1. A15 Nb3Al (Pm-3n): DFT-r2SCAN formation energy -0.22 eV/atom; vs observed: formation enthalpy -77 kJ/mol (powder, 298 K, Knudsen effusion vapour pressure)